Crystal, Symmetry, Case, Theory, Remark, Result, experiment
epsilon-Bi2O3, Pccn, -, r2SCAN, doubtful: two programs disagree under PBEsol, lattice parameter along the a axis 5.087 angstrom, "a = 4.955, b = 12.73, c = 5.585 Å (293 K, diffraction, on the paper's own axes)"
C5 Cr1 Mo2 W2, Amm2, -4.5% isotropic strain within the (001) plane, PBEsol, -, density of electronic states g(E) within roughly 0.2 eV on either side of the Fermi level 0.197 states/eV per atom; strain energy 117.3 meV/atom; half-trace of the in-plane stress tensor (compression negative) -45.22 GPa, -
Cr1 Ir2 Mo1, P2/m, -, OFR2, -, heat of formation -0.23 eV atom⁻¹, -
1T-hafnium(IV) selenide, P-3m1, -, HSE06, -, computed Eg (direct) 2.243 eV, "smallest direct gap 2.02 eV (1T, reflectivity)"
Ga5 In1 Se3 Te3, Cm, +1% isotropic strain within the (001) plane, r2SCAN+D3(BJ), -, directionally averaged hole effective mass (harmonic mean) 0.445 m_0; strain energy 0.982 meV/atom; half-trace of the in-plane stress tensor (compression negative) 0.636 GPa, -
bcc cobalt metal, -, -, r2SCAN+SOC, -, density of electronic states g(E) within roughly 0.2 eV on either side of the Fermi level 0.961 states/eV per atom; largest local spin magnetic moment μ_spin 1.990 Bohr magnetons; maximum absolute m_orb over all atomic sites 0.068 Bohr magnetons; ΔE relative to Pm-3n -88.51 meV/atom, "Co (Im-3m): ordered moment 1.7 μB (film, for Co)"
SrSnO3, Imma, -, PBEsol, -, photon energy at which the absorption coefficient reaches 10 μm⁻¹ 3.163 eV; 589 nm reflectivity 15.23 %; n at 589 nm 2.280; extinction coefficient κ (λ = 589 nm) 0.003; n at 193 nm 2.460; extinction coefficient κ (λ = 193 nm) 0.754, -
Al4 Co1 Ni1 Rh2, P4/mmm, -, PBEsol, -, density of electronic states g(E) within roughly 0.2 eV on either side of the Fermi level 0.410 states/eV per atom, -
Fe3 Ge1, Pm-3m, -, r2SCAN, -, net magnetization 1.96 μB/atom, "saturation moment per atom 1.65 μB (cubic L1_2 (ε1), 0 K)"
As3 P1 V12, Fm-3, -, r2SCAN, "doubtful: the average over energy may be far from the value at the Fermi level itself, and can even change the other way", density of electronic states g(E) within roughly 0.4 eV on either side of the Fermi level 0.681 states/eV per atom, -
Mo1 N1 V2, P4/nmm, -, r2SCAN, -, crystal density 7.571 g/cm3; mean NN distance 2.185 angstrom; lattice parameter along the a axis 2.991 angstrom; c-axis lattice parameter 10.38 angstrom; Mo-site bond length averaged over the 5 nearest neighbours 2.172 angstrom, -
Bi2 Ge1 O5, Cmc21, +2% biaxial (100) strain at constant perpendicular cell length, PET-OMAD-S (machine-learned potential), -, strain energy 4.867 meV/atom; half-trace of the in-plane stress tensor (compression negative) 2.458 GPa, -